First-principles data

With HSE06, we obtain for CdLi2GeSe4 (Pmn21, #31) a calculated lowest direct bandgap of 2.48 eV. Measurements on CdLi2GeSe4 (Pna21) find a band gap of 2.5 eV (powder, diffuse reflectance).

With HSE06, we obtain for SbAsS3 (P21/c, #14) a calculated lowest direct bandgap of 2.69 eV.

Calculations on RaB2O3F2 (P31m, #157) with HSE06 yield a calculated lowest direct bandgap of 8.29 eV and a density of 5.98 g cm⁻³.

With r²SCAN, we obtain for Hf7Ge3O20 (C2/c, #15) a calculated lowest direct bandgap of 5.01 eV.